With PBE, we obtain for hexagonal Mn2Ba2Sb2O in P6_3/mmc a net magnetic moment of 1.4 μB per atom.
Calculations on O3-type CrNaO2 (-3% uniaxial strain along [1-100], other dimensions held) with PBE (remark: not the ground state) yield a net magnetic moment of 0.8 μB per atom.
With PBE+U, we obtain for orthorhombic VPbNaO4 in Pnma a net magnetic moment of 0.0 μB per atom.
Calculations on hollandite-type MnO2 (spins ferromagnetic) with revPBE yield a net magnetic moment of 1.0 μB per atom.
Calculations on monoclinic NiCo3Fe2 in Cm (+2.25% biaxial strain in the (100) plane) with PBE yield a net magnetic moment of 1.8 μB per atom.
With PBE, we obtain for NiMn in P4/mmm (-0.75% uniaxial strain along [001]) a net magnetic moment of 0.0 μB per atom.
Calculations on Ru2FeNi in C2/m with PBE yield a net magnetic moment of 0.5 μB per atom.
Calculations on rhombohedral Co3Fe3Si2 in R3m (-4.5% biaxial strain in the (0001) plane) with LDA yield a net magnetic moment of 1.3 μB per atom. When unstrained Fe1.5Co1.5Si (alloy, Fm-3m) is measured, the saturation moment per atom is 1.405 μB (1.8 K, SQUID magnetometry).
Calculations on monoclinic NiMnPO5 in C2/c with PBE+U yield a net magnetic moment of 0.2 μB per atom.
With PBE+U, we obtain for tetragonal TiFe4GeO8 in I-4m2 a net magnetic moment of 0.0 μB per atom.
Calculations on orthorhombic Pd2Co3Ge2Si3 in Cmmm (on the lattice of Ru3Pd2Ge2Si3) with PBEsol yield a net magnetic moment of 0.2 μB per atom.
With PBE, we obtain for orthorhombic Fe2C in Pnnm (spins alternating (100) planes) a net magnetic moment of 0.0 μB per atom. Experimentally, Fe2C (χ, C2/c) has a saturation moment per atom of 1.17 μB.
Calculations on tetragonal NiCuK4F8 in P4/mmm with PBE+U yield a net magnetic moment of 0.2 μB per atom.
Calculations on NaCoPbO4 in Cmcm with r2SCAN yield a net magnetic moment of 0.0 μB per atom.
Calculations on GdScO3 in Pnma (+3% biaxial strain in the (001) plane) with LAK yield a net magnetic moment of 1.4 μB per atom.
With optB88-vdW, we obtain for Mn4GaAlC2 in P-6m2 a net magnetic moment of 0.8 μB per atom.
With PBE+U, we obtain for rhombohedral Ni5Co12Eu2 in R-3m a net magnetic moment of 0.4 μB per atom.
Calculations on orthorhombic VZrHfN3 in Imm2 (+1% biaxial strain in the (001) plane) with PBEsol yield a net magnetic moment of 0.2 μB per atom.
Calculations on NiFe in Pmmn with LAK yield a net magnetic moment of 1.8 μB per atom. Measurements on NiFe (alloy, Fm-3m) find a saturation moment per atom of 1.64 μB (magnetic induction).
Calculations on triclinic MnNaP2O7 in P-1 with PBE+U yield a net magnetic moment of 0.4 μB per atom.
With LDA+U, we obtain for hexagonal ordered VW0.5Mo0.5Se4 in P-6m2 (on the lattice of V2WMoS8) a net magnetic moment of 0.2 μB per atom.
Calculations on orthorhombic MnRbCsO2 in P2_12_12_1 with r2SCAN yield a net magnetic moment of 0.0 μB per atom.
With LDA, we obtain for Mn2CoPd in P4/mmm (+2% uniaxial strain along [001]) a net magnetic moment of 2.2 μB per atom.
With r2SCAN, we obtain for LiFeSi2O6 in C2/c a net magnetic moment of 0.0 μB per atom.